DFT results

tetragonal Al$_4$LaRhSi$_2$ in P4/mmm by DFT (r2SCAN) => energy of formation -0.68 eV per atom
orthorhombic CN in Pnnm by hybrid DFT (HSE06) => computed least direct gap 6.07 eV
CsCl-type LaMg by DFT (r2SCAN) => bulk modulus 35 GPa
Ca3NiO4 in Pm-3m by DFT (PBE) => computed least direct gap 0.81 eV
Ta2Be2CN2 in R-3m by DFT (r2SCAN) => computed band gap 0.00 eV
tetragonal AsCo$_2$FO$_4$ in I4$_1$/amd by DFT (r2SCAN) => net moment 0.00 μB per atom
Ruddlesden-Popper barium orthoplumbate by hybrid DFT (HSE06) => volume 17.6 Å³ per atom [experiment: volume = 17.53 Å³/atom (diffraction)]
tetragonal MnO$_2$Te$_2$U$_2$ in P$\bar{4}$m2 by r2SCAN+rVV10 => density 8.78 g/cm³, energy above competing phases 18 meV/atom, cohesive energy 5.80 eV/atom